Calculated properties

DFT (LDA) predicts that a nickel dopant on a gallium site (Ni_Ga) in GaS in #166 (1-in-14 replacement) has a calculated widest band gap in the vicinity of the Fermi level of 0.643 eV and a calculated ε(lowest unoccupied) − ε(highest occupied) of 0.000 eV. Experiment gives GaS (3-layer polytype, R-3m) a band gap of 2.55 eV (film, room-temperature photoluminescence). DFT-HSE06 gives Mn substituting for Al in 2H-CuAlO2 in P63/mmc (1 in 8) a calculated widest band gap in the vicinity of the Fermi level of 1.976 eV, a total spin magnetic moment of the cell of 4 μ_B and a largest local magnetic moment (spin contribution) of 3.930 μ_B. DFT-HSE06 predicts that Zn2InPN4 in Pmn21 has a calculated widest band gap in the vicinity of the Fermi level of 2.849 eV and a calculated ε(lowest unoccupied) − ε(highest occupied) of 2.849 eV. rSCAN predicts that a barium dopant on a strontium site (Ba_Sr) (8-fold site) in Sr2B2S5 in #1 (1-in-8 replacement) has a calculated widest band gap in the vicinity of the Fermi level of 3.042 eV and a calculated ε(lowest unoccupied) − ε(highest occupied) of 3.042 eV.